Computed values

cubic thallium manganese chloride by r²SCAN+D4 -> volume 25 Å³/atom
wurtzite indium nitride by DFT (PBEsol) -> volume 15 Å³/atom; vs lab value: volume = 15.39 Å³/atom (diffraction)